Formula, Space group, System, Method, Remark, Result, measured
YSI, Pmmn, -, HSE06+D3, -, length of lattice vector a 4.173 angstrom; b lattice parameter 5.315 angstrom; lattice constant c 9.481 angstrom; ρ_calc 3.915 g/cc; ⟨dNN⟩ 2.813 angstrom, YSI (hexagonal): density 4.03 g/cm³ (X-ray density)
GeSSe, Cc, -, MS1, -, average volume per atom 27.2 Å3/atom, -
ordered In0.6Al0.4As, I-4m2, -, HSE06 hybrid DFT, -, calculated energy gap 1.17 eV, -
In3Ga2P3As2, R3m, -, r2SCAN meta-GGA, -, CBM effective mass 0.06 m_0, -
CdZn3Se2Te2, Pm, -3.6% biaxial strain in the (010) plane, HSE06 hybrid DFT, -, min. optical phonon freq. at Γ (imag. as negative) 38.54 cm-1, -
half-Heusler CuMgBi, -, pressure: 3 GPa, HISS, -, min. optical phonon freq. at Γ (imag. as negative) 154.6 cm-1, -
HfPtS4, P-3m1, ε_biax = -2% in the (0001) plane, r2SCAN+D3(BJ), -, average volume per atom 20.1 Å3/atom, -
RbReCl6, R-3, ε_biax = +1% in the (10-10) plane, SevenNet-0 (machine-learned potential), -, ΔE vs. the undeformed cell 0.216 meV/atom; average of the two in-plane principal stresses (tension taken as positive) 0.110 GPa, -
fluorite-type LuH2, Fm-3m, [001]–[110] shear strain: +4.5%, AM05, -, average DOS within approximately ±0.2 eV of the Fermi level 0.192 states/eV per atom; mean Fermi velocity ⟨vF⟩ 7.212 10⁵ m/s; ΔE vs. the undeformed cell 5.024 meV/atom; shearing stress 3.512 GPa, -
Rb2MnCl4Br2, I4/mmm, keeping the K2MnCl4Br2 lattice, MN15-L, -, maximum site-projected spin moment 3.763 μ_B, -
Mn3Pd, Pm-3m, -, optB86b-vdW, -, E_form 0.15 eV/atom, -
Sc2CuAgSe4, Cm, -, DFT (PBEsol), -, hole conductivity effective mass (directional harmonic mean) 0.314 m_0; Hill shear modulus 25.91 GPa; modulus of elasticity (Hill average) 67.55 GPa; maximum zone-centre vibrational frequency of the computational cell 269.0 cm-1; excess enthalpy over a mechanical mixture of C2/m ScCuSe2 and C2/m ScAgSe2 22.64 meV/atom; VRH Poisson's ratio 0.303, -
CaBiAsO6, P312, +1% biaxial strain in the (11-20) plane, SG4, -, "calculated direct gap Eg,dir 1.926 eV", -
BaO2, Cmcm, "ε = -3.6% along [010], all other strain components zero", DFT (PBEsol), without LO-TO splitting, highest optical phonon frequency at Γ 906 cm-1, "unstrained BaO2 (I4/mmm): highest zone-centre phonon 843 cm⁻¹ (powder, Raman)"
monoclinic HfO2, -, uniaxially strained by +3% along [001], r2SCAN meta-GGA, -, average volume per atom 11.6 Å3/atom, unstrained HfO2 (P21/c): volume 11.53 Å³/atom (diffraction)
Al3P2Sb, I-4m2, keeping the Al3P2As lattice, DFT (PBEsol), -, ⟨dNN⟩ 2.368 angstrom; mean Sb-site bond distance (CN = 4) 2.539 angstrom, -